Calculations on a free-standing 2D crystal of tetragonal stannous oxide (1L) with PBEsol+D3 yield a calculated minimum direct energy gap of 3.117 eV. Experiment gives bulk SnO (P4/nmm) a smallest direct gap of 2.5 eV.

Calculations on gallium(III) phosphide (GaP) (space group R-3m) with HSE06@PBE yield a calculated minimum direct energy gap of 1.869 eV. Experimentally, GaP (zincblende, F-43m) has a smallest direct gap of 2.8 eV (0 K).

With GGA-PBEsol, we obtain for high-temperature barium germanate a calculated minimum direct energy gap of 3.708 eV.

Calculations on a free-standing 2D crystal of lithium hydroxide (LiOH) (space group P4/nmm) (1L) with GGA-PBE yield a calculated minimum direct energy gap of 4.282 eV.

With revPBE+D3(BJ), we obtain for an ordered Ge0.5Si0.5O2(100) slab (space group Pmn21) (t_film = 5.6 Å) a calculated minimum direct energy gap of 2.854 eV.

Calculations on a wurtzite aluminium phosphide(11-20) slab (space group P63mc) (t_film = 5.8 Å) with HSE yield a calculated minimum direct energy gap of 2.266 eV. Measurements on bulk AlP (zincblende, F-43m) find a smallest direct gap of 3.62 eV (300 K, excitonic gap, photoluminescence).

Calculations on a free-standing 2D crystal of Sb2SeTe2 (space group R3m) (1L) with HSE yield a calculated minimum direct energy gap of 1.175 eV. In the lab, bulk Sb2SeTe2 (alloy, R-3m) shows a band gap of 0.42 eV (98 K, FTIR).

Calculations on the (100) face of sodium nitrite (NaNO2) (space group Imm2) (t_film = 5.3 Å) with HSE06@PBE yield a calculated minimum direct energy gap of 4.411 eV. Experimentally, bulk NaNO2 (Imm2) has an optical gap of 3.14 eV (single crystal, 298 K, approximate, optical absorption edge).